First-principles data

When unstrained Ti3Al (P63/mmc) is measured, the volume is 16.72 Å³/atom (300 K, diffraction). Ti3Al (P63/mmc) (-0.5% biaxial strain in the (11-20) plane) was studied in PBEsol, where its V/N equals 16.0 Å3/atom.

InGa2 (I4/mmm) was studied in PBEsol (remark: doubtful), where its D(E) averaged from about 0.2 eV below to about 0.2 eV above EF equals 0.366 states/eV per atom and its average band velocity magnitude at EF equals 12.67 10⁵ m/s.

Within HISS, Hf2MnSe3S3 (Cm, No. 8) is found to have a max. atomic spin moment ms of 3.905 μ_B.

MgZnCu2N (P4/mmm, No. 123) was studied in HSEsol, where its theoretical electronic band gap equals 0.00 eV.